Simulation summary

Compound  Symmetry  observed  Method  V/N [Å³/atom]
Cu4 Sc1 Ti1  P4/mmm  -  r²SCAN  14.0
molybdenum dichloride  Cmce  volume 24.79 Å³/atom (diffraction)  r²SCAN+U+rVV10  24.6